First-principles data

rev-vdW-DF2 run on neodymium tetraboride (space group P4/mbm, #127) finished: unit-cell parameter a = 7.219 Å, lattice parameter c = 4.108 Å [measured: a = 7.219, c = 4.102 Å (tetragonal)]
r2SCAN+D3 run on Na₂In₂GeS₆ (space group Cc, #9) finished: unit-cell parameter a = 12.158 Å, lattice parameter b = 7.755 Å, lattice parameter c = 12.290 Å, angle β between lattice vectors a and c = 109.09 ° [measured: a = 12.165, b = 7.821, c = 12.236 Å (single crystal, 293 K, single-crystal X-ray diffraction, on the paper's own axes)]
B3LYP run on barium nickel tantalate (space group P-3m1, #164) finished: unit-cell parameter a = 5.817 Å, lattice parameter c = 7.157 Å [measured: a = 5.755, c = 7.075 Å (diffraction)]
BLYP run on chalcopyrite copper indium telluride finished: unit-cell parameter a = 6.444 Å, lattice parameter c = 12.945 Å [measured: a = 6.179, c = 12.365 Å (chalcopyrite, 298 K)]
DFT-r2SCAN run on α-tin finished: unit-cell parameter a = 6.568 Å [measured: a = 6.49 Å (293 K, semiconducting tin)]
AM05 run on K2O2 (space group Cmce) finished: unit-cell parameter a = 6.719 Å, lattice parameter b = 6.983 Å, lattice parameter c = 6.488 Å [measured: a = 6.736, b = 7.001, c = 6.479 Å (diffraction, on the paper's own axes)]
revPBE run on Be2(BO3)(OH) (space group Pbca) finished: unit-cell parameter a = 4.489 Å, lattice parameter b = 10.076 Å, lattice parameter c = 12.458 Å [measured: a = 4.43, b = 9.776, c = 12.194 Å (diffraction, on the paper's own axes)]
RPBE run on Yb (space group Fm-3m) finished: unit-cell parameter a = 5.364 Å [measured: a = 5.46 Å (fcc, 298 K)]
DFT-PBE run on defect pyrochlore silver antimonate finished: unit-cell parameter a = 10.437 Å [measured: a = 10.32 Å (pyrochlore type, X-ray powder diffraction)]
r2SCAN0 run on MgBr2 (space group P-3m1) finished: unit-cell parameter a = 3.845 Å, lattice parameter c = 6.522 Å [measured: a = 3.83, c = 6.27 Å (CdI2 type (C6))]
vdW-DF-cx run on MoF5 (space group C2/m) finished: unit-cell parameter a = 9.759 Å, lattice parameter b = 14.463 Å, lattice parameter c = 5.340 Å, angle β between lattice vectors a and c = 94.46 ° [measured: a = 9.65, b = 14.245, c = 5.31 Å (293 K, powder XRD, on the paper's own axes)]
optB86b-vdW run on Cs₅P₅Se₁₂ (space group P-4, #81) finished: unit-cell parameter a = 13.792 Å, lattice parameter c = 7.539 Å [measured: a = 13.968, c = 7.546 Å (292 K, diffraction)]